Simulation summary

hexagonal Al5C3N [P63/mmc], -1% uniaxial strain along [0001] by PBEsol (remark: without LO-TO splitting) -> top zone-centre optical mode 853 cm⁻¹ [experiment: unstrained Al5C3N (P63mc): highest zone-centre phonon = 855 cm⁻¹ (powder, Raman backscattering)]